Cs3SrInPb3 [Cmc21] | HSE06 hybrid DFT | theoretical E<sub>gap</sub> 0.90 eV
Li<sub>2</sub>SrH<sub>4</sub> [Cmmm] | DD-r2SCANH with spin-orbit coupling | theoretical E<sub>gap</sub> 2.88 eV
RuPO<sub>4</sub> [Cmcm] | r2SCAN meta-GGA | theoretical E<sub>gap</sub> 0.64 eV
KBe<sub>2</sub>F<sub>5</sub> [P31m] | HSE06 hybrid DFT | theoretical E<sub>gap</sub> 9.13 eV
boron orthophosphate [C222<sub>1</sub>] | GGA-PBE | theoretical E<sub>gap</sub> 6.71 eV
CsFe<sub>2</sub>TeSe<sub>2</sub> [Cmcm] | r2SCAN+rVV10 | theoretical E<sub>gap</sub> 1.09 eV
MgGa<sub>2</sub>Te<sub>4</sub> [Pc] | HSE06 hybrid DFT | theoretical E<sub>gap</sub> 2.09 eV
LiBaAlF<sub>6</sub> [P-31c] | DD-r2SCANH with spin-orbit coupling | theoretical E<sub>gap</sub> 13.04 eV
dirubidium sulfide [P-62m] | HSE06 hybrid DFT | theoretical E<sub>gap</sub> 2.85 eV
Mn4NI5 [I-4] | r2SCAN+U+rVV10 | theoretical E<sub>gap</sub> 2.29 eV
Mg3P2 [Pn-3m] | r2SCANh | theoretical E<sub>gap</sub> 1.87 eV [experimental value: Mg3P2 (Ia-3): band gap = 1.6 eV (approximate value)]
perovskite caesium calcium fluoride | evGW0 | theoretical E<sub>gap</sub> 11.75 eV
Ba<sub>4</sub>GaTe<sub>5</sub> [C2/m] | HSE06 hybrid DFT | theoretical E<sub>gap</sub> 2.08 eV
RbSO₄F [No. 2] | r2SCAN meta-GGA | theoretical E<sub>gap</sub> 3.53 eV
RbCuMn<sub>3</sub>S<sub>4</sub> [Cmme] | r2SCAN meta-GGA | theoretical E<sub>gap</sub> 1.36 eV
YHfNbO<sub>6</sub> [Pc], start: r²SCAN | GW (G0W0@r2SCAN) | theoretical E<sub>gap</sub> 5.43 eV
LiMnGe<sub>2</sub>O<sub>6</sub> [Cmce] | r2SCAN+U+rVV10 | theoretical E<sub>gap</sub> 2.70 eV
Pb<sub>2</sub>ZnF<sub>6</sub> [Fmm2] | HSE06 hybrid DFT | theoretical E<sub>gap</sub> 6.08 eV
B2 ruthenium monosilicide | HSEsol | theoretical E<sub>gap</sub> 0.00 eV [experimental value: RuSi (P213): band gap = 0.31 eV (activated resistivity)]
LiAs<sub>3</sub>Se<sub>5</sub> [P-1] | r2SCAN meta-GGA | theoretical E<sub>gap</sub> 0.52 eV
LaCuSnS<sub>3</sub> [P2<sub>1</sub>/m] | r2SCAN meta-GGA | theoretical E<sub>gap</sub> 0.36 eV
NaNiRuO4 [P-1] | r2SCAN meta-GGA | theoretical E<sub>gap</sub> 0.62 eV
Na<sub>3</sub>Mg<sub>2</sub>Cd<sub>4</sub>P<sub>5</sub> [P3m1] | HSE06 hybrid DFT | theoretical E<sub>gap</sub> 0.35 eV
NbTeI<sub>3</sub> [P2/c] | HSE06 hybrid DFT | theoretical E<sub>gap</sub> 1.25 eV
CsV<sub>3</sub>Bi<sub>4</sub>Se [P6/mmm] | r2SCAN meta-GGA | theoretical E<sub>gap</sub> 0.00 eV
Nb<sub>2</sub>Br<sub>7</sub>Cl [Cc] | DD-r2SCANH with spin-orbit coupling | theoretical E<sub>gap</sub> 1.61 eV
M'-lutetium orthotantalate | r2SCAN meta-GGA | theoretical E<sub>gap</sub> 4.63 eV
CoMn<sub>2</sub>O<sub>6</sub> [P4<sub>2</sub>/mnm] | r2SCAN meta-GGA | theoretical E<sub>gap</sub> 0.30 eV
MgP<sub>2</sub>O<sub>4</sub>F<sub>4</sub> [I-4] | HSE06 hybrid DFT | theoretical E<sub>gap</sub> 7.70 eV
LaAgTiO<sub>4</sub> [P4/nmm] | HSE06 hybrid DFT | theoretical E<sub>gap</sub> 2.96 eV
ZrW8Al [R3m] | GGA-PBE | theoretical E<sub>gap</sub> 0.00 eV
KCuSc2S4 [Cmcm] | r2SCAN meta-GGA | theoretical E<sub>gap</sub> 0.91 eV